According to r2SCAN+rVV10 with HSE06 band edges, K3As (10-10) deposited on CuAlS2 (101) has a valence band lineup (K3As measured from CuAlS2) of 2.39 eV and a conduction band lineup (K3As measured from CuAlS2) of -0.0123 eV.

At the r2SCAN+rVV10 level, Cmc21 BaZnF4(010) on P63/mmc MoSe2(0001) shows a work of separation of 0.309 J/m^2, a minimum distance across the interface d_min of 3.03 Å and an interface dipole barrier of -0.115 eV.

At the r2SCAN+rVV10 with HSE06 band edges level, Cmcm NbB(111) on R-3m Bi2Se3(0001) (remark: this method failed a lab check: a barrier's change between two metals on one substrate) shows a p-SBH of 0.619 eV.

At the HSE06 with spin–orbit coupling level, the Al0.5In0.5P/GaSb0.4375P0.5625 interface, coherently strained to (001)-oriented GaAs shows a valence band lineup (Al0.5In0.5P measured from GaSb0.4375P0.5625) of -1.08 eV, a calculated E_g(Al0.5In0.5P) of 2.20 eV and a calculated E_g(GaSb0.4375P0.5625) of 1.34 eV.

At the r2SCAN+rVV10 with HSE06 band edges level, I4/mmm Y2BiO2(103) on R-3m RbLaO2(10-14), fit 2 (remark: this method failed a lab check: a barrier's change between two metals on one substrate) shows an n-SBH of 1.54 eV and a p-SBH of 3.20 eV.

According to r2SCAN+rVV10, B2 calcia has a mean atomic volume of 12.1 Å3/atom. When CaO (Fm-3m) is measured, the volume is 13.94 Å³/atom (298 K, diffraction).

According to r2SCAN with HSE06 band edges, Ba3Ag deposited on amorphous ZrO2 (remark: a learned potential made the glass; doubtful) has a p-SBH of 4.40 eV.

According to r²SCAN, LaPtGe2 (Immm) has a ΔH_f of -0.99 eV atom⁻¹.

At the r2SCAN+rVV10 level, the TmMg (100)/LaP (100) interface shows a minimum distance across the interface d_min of 2.68 Å and an interface dipole barrier of -0.244 eV.

According to r2SCAN+rVV10, the YMg (100)/AlInAs2 (001) [zincblende (100)] interface has a minimum distance across the interface d_min of 2.68 Å and an interface dipole barrier of -1.08 eV.

According to r2SCAN with HSE06 band edges, Zn3Ti on amorphous Al2O3 (remark: a learned potential made the glass; doubtful) has a p-SBH of 4.58 eV.

According to r2SCAN+rVV10, the Na2HgO2 (001)/Y2MoO6 (110) interface has a work of separation of 0.210 J/m^2, a minimum distance across the interface d_min of 2.46 Å and an interface dipole barrier of -2.18 eV.

According to r2SCAN+rVV10, the Cr5B3 (101)/Cu6Sn5 (001) interface has a work of separation of 3.17 J/m^2, a minimum distance across the interface d_min of 2.03 Å and a junction contact potential of 0.521 eV.

At the r²SCAN level, CsOCN (cesium cyanate) (Ima2) shows a net spin moment of 0.00 μB/atom.

At the r2SCAN+rVV10 with HSE06 band edges level, TiSi2 (010) (Cmcm) on an AlF3 (01-12) substrate (remark: this method failed a lab check: a barrier's change between two metals on one substrate) shows an n-SBH of 2.83 eV and a p-SBH of 7.91 eV.

According to r2SCAN+rVV10 with HSE06 band edges, AuSn (0001) on a BeS (110) substrate (remark: this method failed a lab check: a barrier's change between two metals on one substrate) has an n-SBH of 1.82 eV and a p-SBH of 2.26 eV.